| formula | symmetry | case | observed | theory | volume [Å³/atom] |
|---|---|---|---|---|---|
| MgAgGaSe3 | Cm | - | - | mBEEF | 25.7 |
| CaRuCuSi2 | I-4m2 | - | - | PBEsol | 16.0 |
| C10H4N2S2 | P-1 | -1% biaxial strain in the (010) plane | unstrained C10H4N2S2 (P-1): volume 12.78 Å³/atom (173 K, diffraction) | HSE06+D3 | 12.8 |
| Li2PtH6 | Fm-3m | - | - | LDA | 7.7 |